- Fe2SrOSe2 (space group Pmmn), sulfur substituting for selenium (S(Se)), site fraction 1/8: BEEF-vdW (remark: not the ground state) substitution energy -0.39 eV
- Cu2ThP2(11-20) (space group P-3m1), slab thickness = 5.9 Å: SevenNet-l3i5 (machine-learned potential) surface energy 0.89 J/m²
- IrPt2 (space group P-3m1), (10-10) surface, 21.5 Å film: vdW-DF-cx (remark: doubtful: it includes the strain energy of another functional's geometry) surface energy 2.52 J/m²
- germanium monophosphide (space group R-3m), sheet, 3-layer: HISS calculated smallest direct gap 2.434 eV; vs experiment: bulk GeP (C2/m): band gap 0.9 eV
- Mg3ZnIn (space group C2/m), neutral Mg vacancy (next to 1 In, 7 Mg and 5 Zn), 30-atom cell: GGA-PBEsol density of states within about 0.4 eV of the Fermi level 0.377 states/eV per atom
- K2TeCl4I2 (space group I4/mmm): TASK median energy of the optical transitions 5.486 eV
- Si6Ge5Sn (space group P-4m2), antimony substituting for germanium (Sb(Ge)) (site 3 of 3), site fraction 1/20: GGA-PBEsol substitution energy 0.80 eV
- NiAgCu4 (space group P-3m1), (11-20) surface, 7.8 Å film: GGA-PBEsol (remark: doubtful: two programs disagree under PBEsol) largest spin moment on one atom 0.412 μB
- β-indium(II) selenide: LDA calculated widest gap near the Fermi level 0.253 eV, calculated gap between filled and empty levels 0.253 eV; vs experiment: band gap 1.34 eV (as the energy of the lowest free exciton, at 17 K, by optical absorption, on a single crystal)
- Al3As2Sb (space group Pmn2_1), tin substituting for aluminum (Sn(Al)) (next to 4 As), site fraction 1/12: r²SCAN calculated widest gap near the Fermi level 0.566 eV, calculated gap between filled and empty levels 0.000 eV
- Ga2Ta4N (space group Pbam), neutral gallium monovacancy (V(Ga)), relative to the pure elements, supercell of 28 atoms: r²SCAN+SOC (remark: doubtful: it includes the strain energy of another functional's geometry) formation energy 3.32 eV
- Al16Rh7Ti6 (space group Fm-3m): GGA-PBEsol formation energy -0.74 eV per atom